Calculations on K2Na2PoTe (P4mm, no. 99) (superlattice, 1/1 stacking) with r2SCAN yield an average volume per atom of 36.2 Å³ per atom.

With PBEsol, we obtain for FeCoGaGe (P4/mmm) (2 + 2 superlattice) a calculated band gap of 0.00 eV.

With MACE-MPA-0 (machine-learned potential), we obtain for Mn2Co4SiGe (P4/mmm, no. 123) (superlattice, 1/1 stacking) an average volume per atom of 11.4 Å³ per atom.

With HSE06, we obtain for Nb6TeS (F4132, no. 210) (superlattice, 2/2 stacking) a calculated band gap of 0.00 eV.

With vdW-DF3-opt1, we obtain for LiTlCl4 (C2/m, no. 12) an average volume per atom of 23.4 Å³ per atom.

Calculations on Ba2ZrTiO6 (P4mm, no. 99) (superlattice, 1/1 stacking) with HSE06 yield an average volume per atom of 13.8 Å³ per atom.

Calculations on Ba3GeO (Pm-3m) with r2SCAN yield a calculated band gap of 0.00 eV. When Ba3GeO (Pnma) is measured, the optical gap is 0.58 eV (at an unstated temperature, by diffuse reflectance, on a polycrystal).

With LDA, we obtain for VB (Pnma) an electronic density of states near the Fermi level (within about 0.4 eV) of 0.316 states/eV per atom.